According to r2SCAN, Co2 Ge2 Pd4 Si1 (Pm) has a theoretical energy band gap of 0.0 eV.

At the r2SCAN+SOC level, Ba2 Hf1 O6 Pb1 (P4/mmm) (under uniaxial strain of -2.4% in the [001] direction) shows a strain energy Es of 7.145 meV per atom and a stress along the uniaxial loading direction (positive for tension) of -6.508 GPa.

According to PBEsol, Cl2 H4 Mg1 O2 (C2/m) has a theoretical energy band gap of 5.2 eV.

At the PBEsol level, Cr1 P1 (I4/mmm) shows an electronic DOS in a window of about ±0.4 eV centered on the Fermi energy of 0.654 states/eV per atom and a maximum atom-resolved spin moment of 2.136 Bohr magnetons.

At the PET-OMat-S (machine-learned potential) level, MnFeCo3Pd3 (P4mm) shows a ΔHf of 0.0 eV/atom.

According to PBEsol, Al2 Ga3 Mn5 (C2/m) has a DOS at EF of 0.504 states/eV per atom, a spin polarization around the Fermi energy of -34.15 % and a maximum atom-resolved spin moment of 2.498 Bohr magnetons.

According to PBE, anti-NiAs-type NbN (initial space group P63/mmc) has an elastic modulus C13 of 160.1 GPa, an elastic modulus C33 of 628.6 GPa, an elastic modulus C44 of 193.8 GPa, an isotropic Poisson ratio (VRH) of 0.238, an isotropic aggregate VP of 8.406 km s⁻¹ and a transverse sound velocity vt of the polycrystalline aggregate of 4.931 km s⁻¹. Measurements on NbN (hexagonal epsilon-NbN, P63/mmc) find a Poisson's ratio of 0.272 (ceramic, 300 K, ultrasonic interferometry), a longitudinal speed of sound of 8.77 km/s (ceramic, 300 K, ultrasonic interferometry) and a transverse speed of sound of 4.91 km/s (ceramic, 300 K, ultrasonic interferometry).

According to r2SCAN, tetragonal GeS2 (I-42d) has a theoretical energy band gap of 2.5 eV. When GeS2 (phase not stated) is measured, the band gap is 3.4 eV.

According to PBE, PdCrO2 (C2/m) has an electronic DOS in a window of about ±0.4 eV centered on the Fermi energy of 0.324 states/eV per atom and a maximum atom-resolved spin moment of 2.631 Bohr magnetons. Measurements on PdCrO2 (R-3m) find an ordered moment of 2.2 μB (for Cr, at 2 K, by neutron diffraction, on a single crystal).

At the PBEsol+D3(BJ) level, As1 Be1 Li1 (P4/nmm) ((110) plane strained biaxially by +2.25%, remaining dimensions unchanged) (remark: without LO-TO splitting) shows a highest optical phonon frequency at Γ of 568 cm^-1.

At the PBE level, a 2D slab of O1 Sn1 (under an in-plane biaxial strain of +2%) shows a min. optical phonon freq. at Γ (imag. as negative) of 99.22 cm^-1.

According to PBEsol, MnP-type NiSi (biaxially strained by +2.4% in the (001) plane) has an electronic DOS in a window of about ±0.2 eV centered on the Fermi energy of 0.261 states/eV per atom.

According to r2SCAN+rVV10, As2Se3 (C2/m) has a volume of 24 Å³ per atom. As measured, As2Se3 (C2/m) has a volume of 23.13 Å³/atom (diffraction).

According to PBEsol, vacancy-ordered double perovskite Cs2SnCl6 has a theoretical Eg^dir of 2.583 eV. Measurements on Cs2SnCl6 (Fm-3m) find a band gap of 3.9 eV (vacancy-ordered double perovskite).

At the HSE06+D3(BJ) level, As1 Ga1 Se2 Te1 (Cm) (same cell size and shape as SbGaSe2Te) shows a theoretical Eg^dir of 0.620 eV.

According to PBEsol, Ge1 Si7 (Amm2) (external pressure of 1.5 GPa) has an a-axis lattice constant of 3.843 angstrom, a b-axis lattice constant of 7.683 angstrom, a cell length c of 10.85 angstrom, a D_calc of 2.790 g cm⁻³, a mean nearest-neighbour distance of 2.344 angstrom and a shortest Si–neighbor distance in the first coordination shell of 2.336 angstrom.